First-principles data

| Compound | Symmetry | Case | Theory | Remark | Result | experiment |
|---|---|---|---|---|---|---|
| C₂As₂F₁₂N₂Te₄ | P2₁/c, monoclinic | 2 GPa | r2SCAN+D3(BJ) | - | electron band mass 1.53 mₑ | - |
| Mn₂SiSe₄ | I4̄2m, tetragonal | - | PBEsol+SOC | - | magnetization M 0.00 Bohr magnetons per atom | - |
| Al₇As₄Sb₃ | R3, rhombohedral | +1.6% axial strain in the [0001] direction | DFT-HSE06 | - | avg. transverse strain εT -0.312 % | - |
| germanium oxide (GeO₂) | C2/m, monoclinic | - | optPBE-vdW | - | calculated band gap 3.24 eV | GeO2 (amorphous): optical gap = 5.63 eV |
| PbSnO3 | P4/mbm | - | MACE-MPA-0 (machine-learned potential) | - | cell volume per atom 14.0 Å3/atom | PbSnO3 (Fd-3m): volume = 15.39 Å³/atom (diffraction) |
| Ca2GaNbO6 | I4/m | - | mTASK | doubtful | electron band mass 2.17 mₑ | - |
| bismuth selenide bromide (BiSeBr) | P3m1, trigonal | - | r2SCAN+D3(BJ) | - | cell length a 4.130 Å; unit-cell edge length c 6.432 Å; ρ 6.428 g/cm^3; average nearest-neighbor distance 2.915 Å | BiSeBr (Pnma): density = 6.94 g/cm³ (298 K, X-ray) |
| Bi₂YS₄Cl | C2/m, monoclinic | - | PET-OMAD-S (machine-learned potential) | - | lowest Γ-point phonon frequency excluding acoustic modes (imaginary reported as negative) 36.97 cm-1 | - |